According to DFT-LDA, hexagonal GeC in P63/mmc, No. 194 has an atomic volume of 15.6 Å^3/atom.
According to r2SCAN meta-GGA, HfVO4 in P-4m2 has a maximum site-projected spin moment of 1.092 μB.
At the DFT (PBE) level, monoclinic BaSrRb2Br6 in P21/c, No. 14 shows a conduction-band effective mass of 0.38 m_e.
At the PBE0@PBE level, sphalerite ZnTe (+0.8% biaxial strain in the (001) plane) shows a calculated E_gap of 2.82 eV. Experiment gives unstrained ZnTe (zinc blende, F-43m) a band gap of 2.25 eV.
According to DFT (PBE), MgHgZn2O4 in P3m1 has a Hill-averaged shear modulus GH of 29.15 GPa, a polycrystalline Young's modulus (Hill) of 80.23 GPa, an elastic stiffness constant C11 of 143.5 GPa, an elastic stiffness constant C12 of 83.03 GPa, an elastic stiffness constant C13 of 83.40 GPa and an elastic stiffness constant C33 of 196.3 GPa.
At the DFT (PBE) level, 4H-ZnS in P63mc, No. 186 (started as P63mc (form 1)) shows a bulk modulus K of 70 GPa. As measured, ZnS (phase not stated) has a bulk modulus of 77.6 GPa.
According to MACE-MPA-0 (machine-learned potential), orthorhombic Al5Rh in Amm2, No. 38 has an atomic volume of 15.0 Å^3/atom.
According to DFT-LDA, orthorhombic In4N3As in Amm2, No. 38 (+1% biaxial strain in the (010) plane) has an atomic volume of 18.2 Å^3/atom.
According to DFT (PBEsol), cubic Cr2CdSe4 in Fd-3m, No. 227 (on the lattice of CdCr2S4) has a mean nearest-neighbour (NN) spacing of 2.411 Å and a ⟨dNN⟩ (Se site, 4-fold coordination) of 2.414 Å.
At the rSCAN level, tetragonal SnZnNiRu in P4mm, No. 99 (remark: doubtful: it includes the strain energy of another functional's geometry) shows an enthalpy of formation of -0.07 eV per atom.
At the DFT (PBEsol) level, rhombohedral NiLiO2 (+3.6% biaxial strain in the (0001) plane) shows a net spin moment of 0.25 Bohr magnetons per atom.
At the RPBE level, orthorhombic SnMg2O4 in Pbam, No. 55 shows an atomic volume of 12.1 Å^3/atom.
According to PBE+D3(BJ), tetragonal ordered W0.75Mo0.25Se3 in P4, No. 75 (at 2 GPa) has an atomic volume of 25.5 Å^3/atom.
According to AM05, cubic NbO in Pm-3m, No. 221 has an atomic volume of 12.3 Å^3/atom. Experiment gives NbO (Pm-3m) a volume of 12.44 Å³/atom (diffraction).
At the MACE-MPA-0 (machine-learned potential) level, trigonal Zn6Te5Se in P31m, No. 157 shows a lowest optical-branch frequency at the BZ center (negative for an imaginary mode) of 43.64 1/cm.
According to MACE-MPA-0 (machine-learned potential), MnCoB2 in Pmn21 has a bulk modulus K of 229 GPa.
At the r²SCAN+D3(BJ) level, tetragonal ordered Hf0.25Zr0.75O2 in P-42m, No. 111 shows a low-frequency dielectric constant of 56.1.
At the DFT-LDA level, an atomically thin sheet of SnHfSe2Te2 shows a N(E) within ~0.2 eV of EF of 0.270 states/eV per atom.
According to r2SCAN meta-GGA, WMo in Cmme has an a of 3.160 Å, a unit-cell edge length b of 4.480 Å, a length of lattice vector c of 8.949 Å, a theoretical density of 14.67 g/cm3, a mean nearest-neighbour (NN) spacing of 2.736 Å and a minimum distance from Mo to its nearest neighbors of 2.732 Å.
At the PW91 level, hexagonal Nb2Hg in P63/mmc, No. 194 shows a calculated E_gap of 0.00 eV.
At the rev-vdW-DF2 level, tetragonal WCu2S4 in P-42m, No. 111 (+3% biaxial strain in the (001) plane, other dimensions held) shows an E_strained − E_unstrained of 14.05 meV per atom and an average in-plane normal stress (+ tensile, − compressive) of 3.177 GPa.
At the DFT (PBEsol) level, orthorhombic ordered Cs0.5K0.5Cl in Cmcm, No. 63 (on the lattice of CsAgCl2) shows a hole effective mass (harmonic mean over directions) of 1.743 m_e.
At the CHGNet 0.3.0 (machine-learned potential) level, rhombohedral ordered Ge0.2Si0.8 in R3m, No. 160 (-1.5% uniaxial strain along [11-20]) shows an atomic volume of 20.9 Å^3/atom.
According to DFT (PBE), hexagonal LiO in P63/mmc (+1.6% uniaxial strain along [11-20], other dimensions held) has a mean nearest-neighbour (NN) spacing of 1.808 Å, a minimum distance from O to its nearest neighbors of 1.550 Å and a d_max from O to its first coordination shell of 1.550 Å.